Calculations on triclinic In₅SnSb₃Te (No. 1) with HSE yield a volume per atom of 35.6 Å³ per atom.
With mBEEF, we obtain for rhombohedral Sr₃Zn₃BiAs₂H₃ (No. 146) (at 2.5 GPa) a volume per atom of 19.4 Å³ per atom.
With SevenNet-0 (machine-learned potential), we obtain for Fe2PbO4 (Fd-3m) (remark: not the ground state) a volume per atom of 13.4 Å³ per atom.
With GGA-PBEsol, we obtain for tetragonal LaRhSn₃ (No. 107) a volume per atom of 24.5 Å³ per atom.
With MACE-MPA-0+D3(BJ) (machine-learned potential), we obtain for triclinic Si₂Sb₂TeSe₅ (No. 1) a volume per atom of 27.1 Å³ per atom.
With GGA-PBEsol, we obtain for tetragonal Zr₄CoPd (No. 97) a volume per atom of 18.6 Å³ per atom.
Calculations on thortveitite-type In₂Ge₂O₇ with r²SCAN yield a volume per atom of 13.0 Å³ per atom. Experimentally, it has a volume of 12.73 Å³/atom (300 K, diffraction).
With r2SCAN+D4, we obtain for rhombohedral InGa₃Te₂Se₂ (No. 160) (under biaxial strain of -0.5% in the (0001) plane) a volume per atom of 28.5 Å³ per atom.